Calculated properties

compound & space group & case & functional & remark & calculated electronic band gap [eV] & expt. \\
\hline
orthorhombic CuPtCo4 & Pmm2 & - & optB88-vdW & - & 0.00 & - \\
tetragonal TaPb2ScO6 & I4/m & - & HSE & - & 3.41 & - \\
rhombohedral Bi2PbS4 & R-3m & biaxially strained by -2% in the (0001) plane & GW (G0W0@r2SCAN) & - & 1.31 & - \\
tetragonal NiCo2Ta & I-4m2 & under +1.5% shear between [100] and [001] & HISS & - & 0.00 & - \\
monoclinic ordered Cs0.5Rb0.5Ag3Te2 & C2/m & [001] axis strained uniaxially by -0.8% & DFT-LDA & - & 1.84 & - \\
monoclinic PbSnBeMgAs4 & C2 & - & GGA-PBEsol & doubtful: the gap is so narrow that the bands may be crossed or inverted & 0.04 & - \\
hexagonal LiICl2 & P63/mmc & under 0.5 GPa & N12-SX & - & 2.06 & - \\
monoclinic ordered WS1.5Se0.5 & Cm & biaxially strained by +1.2% in the (100) plane & HSE06@PBE & - & 1.31 & - \\
monoclinic Y2ZnCu2S5 & Cm & - & HSE & - & 2.23 & - \\
Cu2GaBSe4 & Ama2 & - & r²SCAN & - & 0.00 & - \\
tetragonal Sc2Sr3O6 & I4/mmm & under +4.5% shear between [100] and [001] & HSE & - & 4.05 & - \\
orthorhombic MnAs (manganese monoarsenide) & Pnma & - & GGA-PBEsol & - & 0.00 & MnAs (P63/mmc): band gap 0 eV (a metal, no gap) \\
tetragonal Ba2TiO4 (dibarium titanate) & I4/mmm & - & GGA-PBEsol & - & 1.78 & - \\
trigonal NbGeC2 & P3m1 & (0001) biaxial strain, ε_∥ = +2%, ε_⊥ = 0 & r²SCAN & - & 0.00 & - \\
orthorhombic Al3NiLuLa2Ge2 & Amm2 & [010] axis strained uniaxially by +2% & r²SCAN & - & 0.00 & - \\
Ga4Al4Se7S & P3m1 & at 1.5 GPa & B3PW91 & - & 2.09 & - \\